1. NaCl-type baria(110), t_film = 11.7 Å: PBE EA 1.13 eV [measured: BaO (Fm-3m): electron affinity 0.57 eV]
2. boron nitride [Fmm2], two-dimensional crystal, 3L: rSCAN EA 1.67 eV [measured: BN (cubic, F-43m): electron affinity -0.3 eV]
3. Hf2ZrS4Te2, neutral tellurium antisite on the hafnium site (Te(Hf)) in a sheet, simulation box of 36 atoms: PBE EA 4.83 eV
4. ordered In0.5Ga0.5As0.5Sb0.5(11-20) [R3m], t_film = 4.3 Å: PBEsol EA 3.74 eV
5. Mg2ZnCl6 [C2/m], two-dimensional crystal, 1L: PBE+D3(BJ) EA 3.07 eV
6. Ni2Cl3Br [C2/m], sheet, 2 layers: rev-vdW-DF2 EA 5.71 eV
7. wurtzite aluminum monophosphide(10-10), t_film = 10.0 Å: revTPSS EA 3.80 eV
8. MgSiO3 [C2/m], (100) surface, 20.7 Å film: revPBE+D3(BJ) EA 3.18 eV
9. CdI2-type magnesium diiodide [P-3m1], two-dimensional crystal, 2L: r²SCAN+D3(BJ) EA 2.48 eV
10. Hf2ZrS6, two-dimensional crystal: HSEsol EA 5.05 eV
11. cubic barium dichloride(111) [Fm-3m], t_film = 4.3 Å: PBE EA 1.98 eV
12. YScInN3(11-20) [P3m1], t_film = 6.7 Å: revPBE EA 2.39 eV
13. Mg2AsI [R3m], (11-20) surface, 6.6 Å film: LDA (remark: doubtful: the cell's symmetry or starting geometry may have kept it from a lower structure) EA 3.87 eV
14. Sn2SSe [Pmc21], sheet, 3 layers: PBE0@PBE (remark: doubtful) EA 3.23 eV
15. wurtzite indium monoantimonide(10-10), t_film = 8.0 Å: PW91 EA 3.73 eV [measured: InSb (F-43m): electron affinity 4.59 eV]
16. α-sodium aluminum dioxide(11-20), t_film = 8.6 Å: r2SCAN EA 1.45 eV
17. rock-salt PbSe [Fm-3m], (001) surface, 18.6 Å film: PBE0@PBE EA 3.31 eV [measured: PbSe (Fm-3m): electron affinity 4.2 eV]
18. ordered Sn0.25Si0.75C(11-20) [P3m1], t_film = 8.0 Å: HSE06@PBE EA 4.43 eV
19. MoSTe, two-dimensional crystal: r²SCAN+D3(BJ) (remark: doubtful) EA 4.94 eV
20. Na3As-type trilithium phosphide(10-10), t_film = 7.3 Å: PBE EA 3.40 eV
21. In2GaP2As(010) [Imm2], t_film = 6.2 Å: PBE EA 4.61 eV
22. α-tin(II) oxide [P4/nmm], two-dimensional crystal, 3L: r²SCAN+rVV10 EA 3.86 eV [measured: SnO (P4/nmm): electron affinity 3.8 eV (printed film about 4 nm thick, UPS)]
23. Y3Sc2InN6, slab cut parallel to the (010) plane, ~7 Å thick ({110} of the parent tetragonal lattice), outermost Y replaced by Al: HSE06 (remark: doubtful: the step to a band edge, which was taken from another method's bands, may not hold here) EA 4.27 eV
24. ordered LiCl0.5Br0.5(11-20) [P3m1], t_film = 8.0 Å: PBE EA 1.86 eV
25. MgZnO2 [R3m], (11-20) surface, 4.9 Å film: r2SCAN EA 3.13 eV
26. α-cristobalite silicon(IV) oxide(100), t_film = 10.2 Å: PBE EA 4.94 eV [measured: SiO2 (phase not stated): electron affinity 0.9 eV]
27. Zn2SeTe [P3m1], (11-20) surface, 6.2 Å film: LDA EA 3.61 eV
28. Cr2SOBr2, sheet: HSE06 (remark: doubtful) EA 4.75 eV
29. ordered In0.5Ga0.5Se, cadmium-on-indium substitution (Cd(In)) in a sheet, site fraction 1/9: r2SCAN (remark: doubtful) EA 5.97 eV
30. delta-gallium monoselenide, two-dimensional crystal, 2L: LDA EA 4.42 eV [measured: GaSe (phase not stated): electron affinity 3.35 eV]
31. tungsten(IV) telluride, two-dimensional crystal: PBE EA 3.47 eV
32. pyrite ferrous disulfide(001), t_film = 10.6 Å: HSE06 (remark: doubtful) EA 4.00 eV